KCr2Te4 [Pmmn] by r2SCAN+rVV10 → average volume per atom 31.4 Å^3/atom
BaSr3(O2)4 [Cmmm] by r2SCAN+rVV10 → crystal density 5.08 g cm⁻³, energy relative to the most stable decomposition products 15 meV atom⁻¹, cohesive energy Ec 4.72 eV atom⁻¹
Zr7N8 [P-1] by DFT (r2SCAN) → crystal density 6.57 g cm⁻³, energy relative to the most stable decomposition products 3 meV atom⁻¹, cohesive energy Ec 7.09 eV atom⁻¹, density of states at the Fermi energy 0.23 per eV per atom
Cd2Zn2Ti9N8 [P-3m1], face: (0 1 6) by DFT (r2SCAN) → {016} Wulff area fraction 43 %
Ba3Zr3O8 [P4/mmm] by DFT (r2SCAN) → average volume per atom 15.8 Å^3/atom
SnP2N4 [Cmm2] by r2SCAN+rVV10 → crystal density 4.17 g cm⁻³, energy relative to the most stable decomposition products -157 meV atom⁻¹, cohesive energy Ec 4.76 eV atom⁻¹
Mo2OsAs7 [I4/mmm] by r2SCAN+rVV10 → bulk modulus B 165 GPa
Bi6WO12 [R-3] by hybrid DFT (HSE06) → computed minimum direct band gap 3.62 eV
calcium ferrate(VI) [I4_1/amd], element: O by r2SCAN+U → formation energy of a surface O vacancy 0.38 eV
holmium manganite [Pnma] by r2SCAN+U (remark: 4f moments left out) → maximum local magnetic moment 3.34 μ_B, saturation magnetisation μ_0M_s 0.83 T, FM stabilisation energy against the most favourable competing order 4 meV per magnetic atom
LiNb2O4H [R-3m] by hybrid DFT (HSE06) → computed minimum direct band gap 2.34 eV
Cs3P7 [P4_1] by DFT (r2SCAN) → net magnetic moment μ 0.00 μB/atom
RbMn7Ge2 [Cmcm] by DFT (r2SCAN) (remark: the magnetic order is undecided) → net magnetic moment μ 0.00 μB/atom
calcium thioaluminate [P-3m1] by DFT (r2SCAN) → bulk modulus B 30 GPa
double perovskite tricalcium tungstate (0 0 1) by band alignment (HSE06, as a correction to r2SCAN) (remark: from the mean of two faces 0.9 eV apart; about 1.6 eV less on a face of like energy) → HSE06 valence band offset (hole barrier) from GaN 0.14 eV, HSE06 limiting barrier height from GaN at the most stable surface 0.14 eV
Re7MnB16 [P-6m2], (10-10) surface, no spin by DFT (r2SCAN) → surface energy γ 3.28 J/m2
silicon(IV) sulfide [P-31c] by r2SCAN+D4 → average volume per atom 19.1 Å^3/atom [experimental value: SiS2 (I-42d): volume 21.34 Å³/atom (diffraction)]
MgSnN2 [Pna21] by DFT (r2SCAN) → computed band gap 1.58 eV [experimental value: MgSnN2 (alloy, Fm-3m): band gap 2.3 eV]
Sr4LaAsSe4 (1 1 0) [I4/mmm] by r2SCAN+rVV10 → surface energy γ 0.56 J/m2
V2TeO7 [P213] by DFT (r2SCAN) → average volume per atom 16.7 Å^3/atom
Zn3BeS4 (1 0 2) [I-42m] by DFT (r2SCAN) → surface energy γ 0.57 J/m2
CsYCdSe3 (1 1 0) [Cmcm] by r2SCAN+rVV10 → surface energy γ 0.54 J/m2
Y8PdIn7O24 [P-1] by r2SCANh → computed band gap 2.21 eV
LiAgAu2Ti2O6 [C2/m] by hybrid DFT (HSE06) → computed band gap 2.03 eV
CsSbSe3 [Immm] by hybrid DFT (HSE06) → computed band gap 1.28 eV
KBaPdTaO6 [R3m], neutral missing O atom by r2SCAN+rVV10 → change in total supercell magnetisation on introducing a vacancy 0.00 μ_B
GaTeI [Pnma] by r2SCAN+D4 → formation energy per atom -0.50 eV atom⁻¹
MgMnTeO6 (0001) [P312] by DFT (r2SCAN) (remark: on (0001), nearest to Mg and O) → ΔE‡_diss from H2(g) (r²SCAN) 1.19 eV, TS energy for H2 bond scission calculated with the r2SCAN meta-GGA 1.19 eV
Cs3CoFeWN4 [P-1] by DFT (r2SCAN) → G 9 GPa, Young's modulus 25 GPa
K3TaTe4 [I-43m] by r2SCAN+rVV10 → formation energy per atom -0.92 eV atom⁻¹
FeCo3C2 [Pm] by DFT (r2SCAN) → formation energy per atom 0.25 eV atom⁻¹
Si2ON2 [Aea2], interstitial He by DFT (r2SCAN) → binding energy of an extra helium atom to the host lattice -0.83 eV, volume change on inserting one He atom 3.0 Å^3, change in total magnetic moment of the cell on adding one He atom 0.00 μ_B